| Compound | Symmetry | Case | experiment | Method | Remark | Result |
|---|---|---|---|---|---|---|
| ZrFe3Si2 | No. 191 | - | - | r2SCAN meta-GGA | - | K0 157 GPa |
| Ti4MnC5 | No. 87 | - | - | r2SCAN meta-GGA | - | modulus of rigidity 185 GPa; E 447 GPa |
| Ca3DyAlTi3O12 (1 1 1) surface | No. 7 | - | - | r2SCAN meta-GGA | - | surface energy γ 1.4 J/m² |
| Mo3N4 | No. 162 | - | - | r2SCAN meta-GGA | the magnetic order is undecided | largest atomic magnetic moment 0.52 Bohr magnetons; spontaneous magnetization 0.04 T; magnitude of the spin polarization at the Fermi level 59 %; energy of the lowest non-ferromagnetic order relative to the ferromagnetic state 1 meV per magnetic atom |
| CsCdAs | No. 187 | without spin polarization | - | r2SCAN+rVV10 | - | density 5.18 g/cc; cohesive energy Ec 2.25 eV/atom |
| cubic SrGeO3 | - | - | - | r2SCAN meta-GGA | - | formation enthalpy -2.4 eV/atom |
| ZrWTe4 | No. 2 | - | - | r2SCAN+rVV10 | - | volume 28 Å^3/atom |
| TiVCo | No. 129 | - | - | r2SCAN meta-GGA | - | volume 14 Å^3/atom |
| Ba2Sr3Si7 (10-10) surface | No. 189 | - | - | r2SCAN meta-GGA | - | work function 3.0 eV |
| Sr2GeO3 | No. 14 | - | - | r2SCAN meta-GGA | - | formation enthalpy -2.5 eV/atom |
| Au3AlO4 | No. 66 | - | - | r2SCAN meta-GGA | - | modulus of rigidity 24 GPa; E 68 GPa |
| NaLiLu2(NO3)8 | P1 | - | - | derived from DFT (r2SCAN) | - | band gap of the r2SCAN starting point for G0W0 3.90 eV |
| IrO3(NO2)2 | P42/mnm | - | - | r2SCAN+rVV10 | - | volume 14 Å^3/atom |
| MgBe3TiB3P3O18 | No. 159 | - | - | HSE06 hybrid DFT | - | volume 10 Å^3/atom |
| ScHfPt2GeAs | No. 11 | - | - | r2SCAN+D4 | - | formation enthalpy -1.1 eV/atom |
| Ba2Tc3O8 | Cmmm | - | - | PBE0 | - | magnetic moment per atom 0.0 μ_B/atom |
| Li5Rh3O8 | No. 166 | - | - | r2SCAN meta-GGA | - | largest atomic magnetic moment 0.32 Bohr magnetons; spontaneous magnetization 0.00 T; magnitude of the spin polarization at the Fermi level 0.00 %; energy of the lowest non-ferromagnetic order relative to the ferromagnetic state -19 meV per magnetic atom |
| InC | No. 7 | - | - | r2SCAN+rVV10 | - | calculated E_gap 0.0 eV |
| KLaTe2 | R-3m | - | - | SCAN | - | calculated E_gap 2.0 eV |
| CaMg3Hg2Bi4 | No. 10 | - | - | r2SCAN+rVV10 | - | volume 29 Å^3/atom |
| α-cristobalite SiO2 | No. 92 | - | volume = 14.40 Å³/atom (338 K, diffraction) | r2SCAN meta-GGA | - | volume 14 Å^3/atom |
| Al2IrO6 | P-31m | - | - | HSE06 hybrid DFT | - | calculated E_gap 0.8 eV |
| Ni2BeSi | P21 | - | - | r2SCAN meta-GGA | - | density 6.42 g/cc; signed distance to the hull of all other phases (positive above) -22 meV per atom; cohesive energy Ec 4.96 eV/atom; electronic density of states at the Fermi level N(EF) 0.25 per eV per atom |
| Na3In3Sn5 | No. 215 | - | - | r2SCAN+rVV10 | - | volume 29 Å^3/atom |
| CaNi2SiH | Cmcm | - | - | PBEsol+DMFT at 600 K with a fixed double counting, paramagnetic | - | gap in the paramagnetic DMFT spectral function 0.0 eV; DMFT mass enhancement 1/Z 1.20; Sommerfeld coefficient γ per formula unit from DMFT 4.7 mJ/(mol K²); largest single-axis instantaneous local moment from dynamical mean-field theory 0.95 Bohr magnetons; largest dynamically screened local magnetic moment along a single axis in the paramagnetic phase (DMFT) 0.10 Bohr magnetons |
| NbC6 | No. 166 | - | - | r2SCAN meta-GGA | - | volume 9 Å^3/atom |
| Fe2O3 | No. 24 | - | Fe2O3 (R-3c): volume = 10.06 Å³/atom (diffraction) | HSE06 hybrid DFT | - | volume 11 Å^3/atom |
| Na6Mn2AlO3F7 | P3m1 | - | - | r2SCAN+U | - | largest atomic magnetic moment 4.00 Bohr magnetons; spontaneous magnetization 0.00 T; energy of the lowest non-ferromagnetic order relative to the ferromagnetic state -104 meV per magnetic atom |
| MgNiFeRuO6 | R3 | - | - | HSE06 hybrid DFT | - | calculated minimum vertical gap between the valence and conduction bands 2.31 eV |
| MgCrC2O6 | No. 2 | - | - | r2SCAN+U+rVV10 | - | magnetic moment per atom 0.0 μ_B/atom |
| TiVN2 | No. 13 | - | - | r2SCAN meta-GGA | - | largest atomic magnetic moment 1.22 Bohr magnetons; spontaneous magnetization 0.00 T; magnitude of the spin polarization at the Fermi level 0.00 %; energy of the lowest non-ferromagnetic order relative to the ferromagnetic state -183 meV per magnetic atom |
| YCo2Cu3 | No. 191 | - | - | r2SCAN meta-GGA | - | K0 130 GPa |